Calculations on LaRhGe (space group P-6m2, No. 187) with HISS+SOC yield a V/N of 22.1 Å^3/atom. With MACE-MPA-0 (machine-learned potential), we obtain for α-Ti (space group P63/mmc) (+0.5% uniaxial strain along [11-20]) a V/N of 17.3 Å^3/atom. As measured, unstrained Ti (P63/mmc) has a volume of 17.64 Å³/atom (diffraction). Calculations on W3Cr (space group Pm-3n, No. 223) with DFT (LDA) yield a V/N of 14.6 Å^3/atom. Calculations on V2Ag3 (space group I4/mmm, No. 139) with DFT-r2SCAN yield a V/N of 15.6 Å^3/atom. With DFT-HSE06, we obtain for Cu3ZnGa2 (space group P4/mmm, No. 123) a V/N of 13.5 Å^3/atom. Calculations on Sr2MgAg (space group P4mm, No. 99) with rVV10 yield a V/N of 33.3 Å^3/atom. Calculations on Ru7Co (space group Fm-3m, No. 225) with HISS yield a V/N of 12.7 Å^3/atom. With DFT-PBEsol, we obtain for ordered In0.25Ga0.75As0.5Sb0.5 (space group Amm2, No. 38) (8 GPa) a V/N of 24.1 Å^3/atom. With DFT-r2SCAN, we obtain for CdZn2S2Se (space group I-4m2) a V/N of 22.5 Å^3/atom. Calculations on 2H-YCuO2 with r2SCAN+D3(BJ)-ATM yield a V/N of 15.2 Å^3/atom. Calculations on In4Co4BiSb3 (space group P-43m, No. 215) ([110] axis strained uniaxially by +2%) with DFT-r2SCAN yield a V/N of 19.9 Å^3/atom. With DFT-HSE06, we obtain for Mo6AlGe (space group Pm-3) a V/N of 14.9 Å^3/atom. With DFT-HSE06, we obtain for FeNi2Ag (space group R-3m, No. 166) a V/N of 13.5 Å^3/atom. With DFT-HSE06, we obtain for ordered In0.6Al0.4P0.2As0.8 (space group R3m, No. 160) a V/N of 25.6 Å^3/atom. Calculations on stannite-type Cu2CdGeTe4 (2 GPa) with DFT-PBEsol yield a V/N of 27.0 Å^3/atom. With DFT-HSE06, we obtain for Cd3HgSeTe3 (space group R3m) a V/N of 33.7 Å^3/atom. Calculations on Na2ZnSnS4 (space group I-42m, No. 121) with vdW-DF-cx yield a V/N of 24.8 Å^3/atom. With DFT-PBEsol, we obtain for CaYbCo4Ge4 (space group Cmmm) (remark: doubtful: it relaxed to a cell whose proportions differ from the given one's by over 8%) a V/N of 15.4 Å^3/atom. Calculations on PbZn3Se3Te (space group R3m, No. 160) with DFT-r2SCAN yield a V/N of 27.7 Å^3/atom. Calculations on SrCoO6I (space group P312, No. 149) with BLYP yield a V/N of 14.7 Å^3/atom. With r2SCAN0, we obtain for Cu2O (space group Pn-3m) a V/N of 12.8 Å^3/atom. Experimentally, it has a volume of 12.97 Å³/atom (diffraction). Calculations on MgWF6 (space group Fm-3m, No. 225) with MS-PBEl yield a V/N of 15.7 Å^3/atom. With optB88-vdW, we obtain for LaNi (space group C2/m) a V/N of 24.8 Å^3/atom. Calculations on wurtzite AlAs with WC yield a V/N of 22.9 Å^3/atom. Measurements on AlAs (F-43m) find a volume of 22.67 Å³/atom (diffraction).